Calculated properties

| crystal | symmetry | system | theory | theoretical direct gap E_g,dir [eV] | experiment |
|---|---|---|---|---|---|
| ordered PbTi₀.₅Hf₀.₅O₃ | P4/mmm | - | HSEsol | 2.807 | - |
| GeSi3O8 | Cmmm | - | HSE06@PBE | 5.553 | - |
| ordered InGa₀.₅Al₀.₅O₃ | R3 | [11-20]–[1-100] shear strain: +4.5% | PBE0@PBE | 4.564 | - |
| Ba₂TiPbO₆ | Fm-3m | - | DFT-PBEsol | 1.578 | - |
| CdI2-type SnSe₂ | - | - | GW (G₀W₀@PBE) | 1.718 | smallest direct gap = 1.62 eV (CdI2 type, single crystal, 300 K, forbidden direct transitions, optical absorption edge) |
| GeHf3O8 | P-4m2 | - | revPBE | 4.736 | - |
| MoS₂ | - | sheet, uniaxially strained in-plane by +1%, normal to a shortest lattice vector | WC | 1.642 | - |
| Au₂Na₃Ag₃Se₄ | Cm | - | DFT-PBE | 0.698 | - |
| NaBiS₂ | R-3m | uniaxial strain ∥ [11-20]: +3%, transverse dimensions constant | HSE03 | 2.068 | NaBiS2 (alloy, Fm-3m): band gap = 1.4 eV (nanostructure, optical absorption) |
| ScYSi2O7 | C2 | - | PBE0 | 7.572 | - |
| Pb₆S₅Se | C2/m | - | DFT-PBE | 0.423 | - |
| PbSi₄C₇ | P-6 | under uniaxial strain of -0.75% in the [1-100] direction | HSE06@PBE | 0.722 | - |
| YInGa₄N₆ | Cm | - | HSE06@PBE | 2.443 | - |
| ZnGeO3 | C2/c | +3.6% uniaxial strain along [001] | mBJ | 4.312 | - |
| TaNbO₅ | Pm | under uniaxial strain of +1% in the [001] direction | DFT-PBEsol | 2.474 | - |
| CuPt-ordered InP₀.₅As₀.₅ | R3m | - | r²SCAN0 | 1.693 | - |
| ordered PbZr₀.₅Ti₀.₅O₃ | Amm2 | (001) biaxial strain, ε = +1.5% | DFT-PBE | 2.243 | - |
| YSc₄N₅ | C2/m | (001) biaxial strain, ε = -1% | PBE0 | 2.463 | - |
| cubic CsCdCl₃ | Pm-3m | - | r²SCAN0 | 4.738 | CsCdCl3 (P63/mmc): optical gap = 4.75 eV (optical absorption) |
| rutile MgF₂ | P4₂/mnm | (001) biaxial strain, ε = +1% | HSE06@PBE | 9.034 | unstrained MgF2 (P42/mnm): optical gap = 11.8 eV (single crystal, approximate one-photon absorption edge) |
| CdHgSTe | P3m1 | +2.4% uniaxial strain along [0001] | DFT-HSE06 | 0.251 | - |
| Ba₂LaTaO₆ | R-3 | (0001) biaxial strain, ε = -1% | DFT-PBE | 3.898 | - |
| GeBiInS4 | - | sheet | HSEsol | 1.100 | - |
| LiLaMo₂O₈ | I-4 | - | HSE06@PBE | 5.307 | - |